Simulation summary

Crystal & Symmetry & Case & experiment & Theory & Remark & Result \\
\hline
AsRbSe$_2$Sr$_3$ & P4/mmm, No. 123 & -3% (001) biaxial strain & - & AM05 & - & atomic volume 34.4 Å³/atom \\
NiAs-type rhodium monotelluride & - & - & volume = 19.51 Å³/atom (diffraction) & PET-MAD-S 1.6 (machine-learned potential) & - & atomic volume 20.1 Å³/atom \\
HfNbCN & P3m1 & - & - & r2SCAN & - & atomic volume 11.8 Å³/atom \\
MnS$_4$Sr$_2$ & I4/mmm, No. 139 & +3.6% (001) biaxial strain & - & PBEsol & - & atomic volume 22.7 Å³/atom \\
Hf$_2$S$_6$Ti & - & ultrathin sheet, biaxially strained in plane by +1.5% & - & HSE06 & - & calculated minimum direct energy gap 1.535 eV \\
LiCo2VO6 & C2/m & - & - & PBE+U & - & atomic volume 10.5 Å³/atom \\
MgVCrO4 & C2/c & - & - & PBE+U & - & magnetization M 0.00 μB/atom \\
Rb2AuCuO2 & C2/m & on the lattice of Cs2AuCuO2 & - & r2SCAN & - & calculated minimum direct energy gap 1.247 eV \\
Sr2HfZrO6 & Fm-3m & - & - & PBEsol & - & lowest q = 0 optical phonon frequency ν$_{opt}$ (minus sign if imaginary) -177.3 cm⁻¹ \\
ScTaO4 & Cmmm & -3% biaxial strain in the (100) plane, other dimensions held & - & HSE06 & - & calculated electronic band gap 4.08 eV \\
SnGeSi2O8 & Cmmm & - & - & r2SCAN & - & lowest q = 0 optical phonon frequency ν$_{opt}$ (minus sign if imaginary) 165.7 cm⁻¹ \\
Ga$_2$Ge$_2$Se$_5$ & P$\bar{3}$m1, No. 164 & - & - & revTPSS & doubtful: it includes the strain energy of another functional's geometry & heat of formation -0.36 eV per atom \\